Simulation summary

GFN1-xTB (tight binding) predicts that SSe3W2 in P3m1, #156 has a volume of 18.3 Å3/atom. PBE predicts that AgAl3Ni in R3m, #160 has a volume of 15.4 Å3/atom. PBE gives ScNbO4 in Cmmm (-2.4% biaxial strain in the (010) plane) a volume of 11.6 Å3/atom. SevenNet-0 (machine-learned potential) gives Br3Li6N in Fm-3m, #225 (at 12 GPa) a volume of 14.0 Å3/atom. Experimentally, Br3Li6N (Fm-3m) at ambient pressure has a volume of 17.59 Å³/atom (diffraction). LDA gives C2GeSn3 in P3m1, #156 a volume of 18.7 Å3/atom. LDA predicts that F2N2PbSi in Cmmm, #65 has a volume of 11.6 Å3/atom. PBE predicts that BaCuF6Ga in P312, #149 has a volume of 16.6 Å3/atom. PBEsol predicts that LaMnGa2 in P4/mmm (+1.2% biaxial strain in the (001) plane) has a volume of 19.2 Å3/atom. PBE gives YZr2Ni3Al3 in Imm2 (+1.2% biaxial strain in the (001) plane) a volume of 17.0 Å3/atom. EAM (force field) predicts that fluorite-type Al2Cu has a volume of 17.0 Å3/atom. As measured, Al2Cu (I4/mcm) has a volume of 14.96 Å³/atom (diffraction). PET-OMat-S (machine-learned potential) gives BaPd2As2 in C2/m a volume of 21.8 Å3/atom. SevenNet-l3i5 (machine-learned potential) gives InGaS3 in R32 (-0.8% biaxial strain in the (0001) plane) a volume of 20.7 Å3/atom. PBEsol gives Ca2NbO6Sc in Pmm2, #25 a volume of 13.1 Å3/atom. GFN1-xTB (tight binding) predicts that As3Ga4P in R3m, #160 has a volume of 23.6 Å3/atom. PBE gives magnesia (MgO) (-3% uniaxial strain along [111]) a volume of 9.4 Å3/atom. In experiments on unstrained MgO (Fm-3m), the volume is 9.35 Å³/atom (300 K, diffraction). PBEsol gives Si6Ta2V in C222, #21 a volume of 13.8 Å3/atom. SevenNet-l3i5 (machine-learned potential) predicts that HfO10Zr4 in R-3m, #166 (at 12 GPa) has a volume of 10.8 Å3/atom. PBEsol predicts that HfOs2 in P63/mmc has a volume of 16.3 Å3/atom. MACE-MPA-0+D3(BJ) (machine-learned potential) predicts that AlB7N8 in Imm2 (remark: doubtful: it relaxed to a cell whose proportions differ from the given one's by over 8%) has a volume of 10.5 Å3/atom. GFN1-xTB (tight binding) gives AlAs3Ga2 in P3m1, #156 (-0.75% biaxial strain in the (0001) plane) a volume of 23.0 Å3/atom. PBE gives AlAsGa3P3 in R3m, #160 a volume of 21.7 Å3/atom. PBE gives As2CuNiSr in I-4m2, #119 (+1.5% biaxial strain in the (110) plane) a volume of 19.3 Å3/atom. SevenNet-l3i5 (machine-learned potential) predicts that CoFe3NiPd in Cm, #8 (+2.4% uniaxial strain along [001]) has a volume of 12.3 Å3/atom. LDA predicts that In4SSe3 in P3m1, #156 (-1% biaxial strain in the (0001) plane) has a volume of 27.1 Å3/atom.